Relaxed structures from a DFT study of interstitial H in MgAl2O4 (Fd-3m)

They can include metastable forms and reference structures, such as a clean host or a free molecule. Learned potentials proposed many of the starting structures, and made any amorphous part.

A periodic cell (Al24HMg12O48, atomic moments summing to 0.7 μB), relaxed in r2SCAN with forces of up to 0.11 eV/Å left:
85
Lattice="-8.0847 -4.0424 4.0424 -4.0424 4.0424 8.0847 -4.0424 8.0847 -4.0424" pbc="T T T"
Al -4.029 6.056 -2.013
Al -6.047 8.085 -2.011
O -5.94 6.168 -1.906
O -9.969 3.919 -0.117
O -4.137 6.168 -0.099
O -5.937 7.976 -0.104
Al -2.006 2.021 0.009
Al -8.062 4.041 0.001
Al -6.046 6.062 0.001
O -3.92 1.912 0.116
O -6.155 4.149 0.114
O -7.955 5.953 0.111
Mg -7.061 1.013 1.016
Mg -11.075 5.009 0.999
Mg -7.062 9.096 1.014
O -3.923 0.107 1.92
O -10.199 1.909 1.915
O -2.147 1.915 1.928
O -7.958 4.149 1.913
O -6.158 5.953 1.915
Al -10.092 -0.001 2.026
Al -4.038 2.019 2.029
Al -6.05 4.042 2.025
Al -8.059 6.064 2.025
Al -10.092 8.083 2.03
O -8.183 -0.103 2.134
O -5.943 2.131 2.14
O -12.217 3.907 2.134
O -4.143 3.935 2.141
O -9.951 6.166 2.13
O -8.177 7.977 2.136
Mg -5.042 -1.012 3.041
Mg -9.081 3.033 3.034
Mg -5.04 7.075 3.032
O -8.172 -1.923 3.903
O -9.977 -0.112 3.944
O -4.143 2.132 3.941
O -5.944 3.934 3.938
O -8.178 6.175 3.94
O -9.981 7.972 3.937
Al -8.072 0.006 4.043
Al -12.11 4.042 4.045
Al -10.087 6.062 4.049
Al -8.07 8.086 4.045
Al -6.051 2.023 4.053
Al -4.037 4.045 4.052
O -6.167 0.108 4.163
O -7.962 1.917 4.158
O -10.2 4.154 4.157
O -12.006 5.956 4.183
O -6.159 8.192 4.155
O -7.959 9.994 4.157
Mg -11.1 1.009 5.065
Mg -7.061 5.055 5.06
Mg -11.102 9.096 5.055
H -8.022 -1.79 5.889
O -7.969 0.148 5.977
O -6.158 1.916 5.961
O -12 4.149 5.96
O -3.923 4.153 5.958
O -10.194 5.953 5.959
O -7.958 8.193 5.958
Al -8.07 2.042 6.073
Al -10.093 4.045 6.071
Al -12.111 6.062 6.071
Al -14.137 8.087 6.069
O -9.983 2.138 6.181
O -8.18 3.939 6.183
O -14.024 6.173 6.175
O -5.944 6.177 6.177
O -12.221 7.975 6.177
Mg -9.115 -1 7.122
Mg -5.039 3.034 7.083
Mg -9.078 7.074 7.078
O -8.18 2.138 7.985
O -9.983 3.937 7.983
O -12.22 6.171 7.976
Al -10.093 2.03 8.093
Al -8.071 4.046 8.097
Al -14.132 6.055 8.086
O -10.215 0.124 8.209
O -12.008 1.917 8.198
O -6.157 4.156 8.207
O -10.202 1.915 10
Al -12.115 2.023 10.097
